DFT results

* Li3Ag in Fm-3m: PET-MAD-S 1.6 (machine-learned potential) V/N 16.5 A^3/atom
* CdIn2Se4 in P-42m, +0.5% biaxial strain in the (001) plane: r2SCAN calculated lowest direct bandgap 1.333 eV; vs measured: unstrained CdIn2Se4 (P-42m): smallest direct gap 1.72 eV (photocurrent spectral response in a photoelectrochemical cell)
* Hf6ZrTaN8 in Fmm2: PBEsol lattice constant a 6.212 angstrom, unit cell dimension b 10.78 angstrom, cell parameter along the c axis 10.76 angstrom, density 13.41 g/cm3, avg. NN distance rNN 2.226 angstrom, d_min(N–first shell) 2.211 angstrom
* w-boron nitride: PBEsol lattice constant a 2.541 angstrom, cell parameter along the c axis 4.203 angstrom, density 3.507 g/cm3, avg. NN distance rNN 1.559 angstrom, d_min(B–first shell) 1.559 angstrom, distance from boron to the furthest atom in its first coordination sphere 1.574 angstrom; vs measured: a = 2.55, c = 4.213 Å (w-BN, 298 K, X-ray structural analysis), density 3.49 g/cm³ (wurtzite, 296 K)
* Mn3Ga in Pm-3n, +1% uniaxial strain along [111]: PBEsol lattice constant a 4.484 angstrom, density 8.641 g/cm3, avg. NN distance rNN 2.307 angstrom, d_min(Ga–first shell) 2.503 angstrom, distance from gallium to the furthest atom in its first coordination sphere 2.510 angstrom, mean transverse strain ε_trans -0.354 %; vs measured: unstrained Mn3Ga (tetragonal, I4/mmm): density 7184 kg/m³ (300 K, from X-ray cell)
* AlN4ScY2 in R3m: PBEsol bulk modulus B0 192 GPa
* GaInSeTe in P-6m2: PBE+D3(BJ) formation enthalpy -0.40 eV per atom
* BiGe2SbTe5 in P1, P1 order with 33% unlike pairs: LAK (remark: doubtful: it includes the strain energy of another functional's geometry) ΔE vs. Cm order 3.915 meV per atom
* GeSi2 in P-3m1, -3.6% biaxial strain in the (0001) plane: PBEsol lattice constant a 3.761 angstrom, cell parameter along the c axis 9.733 angstrom, density 3.588 g/cm3, avg. NN distance rNN 2.338 angstrom, d_min(Ge–first shell) 2.371 angstrom, distance from germanium to the furthest atom in its first coordination sphere 2.393 angstrom
* NbReSe4 in P-6m2: PBE N(E) within ~0.2 eV of EF 0.785 states/eV per atom
* N3Ti2Zr in P-3m1: PBEsol N(E) within ~0.2 eV of EF 0.361 states/eV per atom
* S4VW in P-6m2, -1% biaxial strain in the (0001) plane: PBE+D3(BJ) lattice constant a 3.117 angstrom, cell parameter along the c axis 11.90 angstrom, density 6.023 g/cm3, avg. NN distance rNN 2.367 angstrom, d_min(S–first shell) 2.335 angstrom, distance from sulfur to the furthest atom in its first coordination sphere 2.399 angstrom
* YSc2InN4 in I-4m2: PET-OMAD-S+D3(BJ) (machine-learned potential) (remark: without LO-TO splitting) maximum zone-center phonon frequency (no LO-TO splitting) 532 cm⁻¹
* fluorite-type CoSi2 in Fm-3m, +1.6% biaxial strain in the (110) plane: r2SCAN softest optical mode frequency at q = 0 (negative if unstable) 321.5 cm⁻¹
* YAlO3 in R32: r2SCAN (remark: without LO-TO splitting) maximum zone-center phonon frequency (no LO-TO splitting) 716 cm⁻¹
* Al2Ga3InN6 in P-4m2, +3% biaxial strain in the (001) plane, other dimensions held: MACE-MPA-0 (machine-learned potential) ΔE vs. the undeformed cell 22.77 meV per atom, average of the two in-plane principal stresses (tension taken as positive) 9.653 GPa
* LiLaW2O8 in I-4: PBE (remark: doubtful) directionally averaged hole effective mass (harmonic mean) 2.254 m_e
* cubic cesium germanium iodide: SCAN V/N 41.2 A^3/atom; vs measured: CsGeI3 (R3m): volume 42.79 Å³/atom (293 K, diffraction)
* As2GaIn4P3 in R3m, -2.4% biaxial strain in the (0001) plane: PBEsol lattice constant a 4.055 angstrom, cell parameter along the c axis 51.78 angstrom, density 5.213 g/cm3, avg. NN distance rNN 2.500 angstrom, d_min(As–first shell) 2.442 angstrom, distance from arsenic to the furthest atom in its first coordination sphere 2.615 angstrom
* F4PbZn in Cmc21: PET-MAD-S 1.6 (machine-learned potential) formation enthalpy -2.61 eV per atom
* Ge3SSeTe in P3m1, -0.75% biaxial strain in the (11-20) plane: PBE V/N 23.9 A^3/atom
* Al2NP in P-4m2, +2.4% biaxial strain in the (110) plane: PBE V/N 15.5 A^3/atom
* Sc2CO in P-6m2: TPSS N(E) within ~0.2 eV of EF 0.060 states/eV per atom
* MnB4 in Immm, spins alternating (110) planes: LDA net magnetic moment μ 0.00 Bohr magnetons per atom